Simulation summary

Within HSE06, on the structure from r2SCAN, of the electrons alone, at long wavelengths, orthorhombic barium orthosilicate (Pnma) is found to have a refractive index n (HSE06) of 1.793 and a HSE06 birefringence of 0.029. As measured, it has a refractive index of 1.83 (at 589 nm, greatest principal value, immersion).
Y2Tc3Ru (P6_3/mmc) was studied in DFT (r2SCAN), where its calculated band gap E_g equals 0.00 eV.
Within r2SCAN+rVV10, ScIrHCl (Cmcm) (remark: the magnetic order is undecided) is found to have a net spin moment of 0.27 μ_B/atom.
Within rev-vdW-DF2, PbPdO2 (lead palladium oxide) (Imma) is found to have a net spin moment of 0.00 μ_B/atom.
SrIn2As2 (P63/mmc) was studied in DFT (r2SCAN), where its net spin moment equals 0.00 μ_B/atom.
Within a learned potential, harmonic, on a structure that the potential relaxed and DFT didn't, Sc2Zr3O9 (P-1) is found to have a lowest zone-center optical phonon frequency (MLIP, imaginary shown as negative) of 32 cm⁻¹, a MLIP highest zone-center phonon frequency without the non-analytical correction of 779 cm⁻¹, a lowest cell-doubling zone-boundary phonon frequency (MLIP, imaginary modes shown as negative) of -25 cm⁻¹, a largest imaginary phonon frequency from a machine-learning potential (given as negative, 0 if none) of -25 cm⁻¹ and a highest phonon frequency from a machine-learned interatomic potential of 821 cm⁻¹.
Hg3PbBi4 (Im-3m) was studied in DFT-PBE, where its mean atomic volume equals 29.2 Å3/atom.
Within r2SCAN+rVV10, CaAlSnH (P3m1) is found to have a volumetric mass density of 3.80 g cm⁻³, an E_compound − E_competing phases of 14 meV atom⁻¹ and an E_coh per atom of 3.40 eV per atom.
Within mBJ, Cd7Se6Cl2 (P-4m2) is found to have a calculated difference between the lowest direct gap and the fundamental band gap in mBJ of 0.00 eV.
GaAl3O6 (Pna21) was studied in DFT (r2SCAN), where its volumetric mass density equals 4.41 g cm⁻³, its E_compound − E_competing phases equals 23 meV atom⁻¹ and its E_coh per atom equals 6.05 eV per atom.
BeZrF6 (Fm-3m) was studied in DFT (r2SCAN), where its net spin moment equals 0.00 μ_B/atom.
ZrSiTe (zirconium silicon telluride) (P4/nmm) was studied in DFT (r2SCAN), where its intrinsic resistivity at 300 K equals 19.0 μΩ·cm.